DFT results

tetragonal Fe2B | GGA-PBEsol | density of states within about 0.4 eV of the Fermi energy 0.880 states/eV per atom | degree of spin polarisation around EF -5.66 % | maximum local spin moment 1.675 μB [measured: ordered moment 1.9 μB (tetragonal CuAl2-type, for Fe)]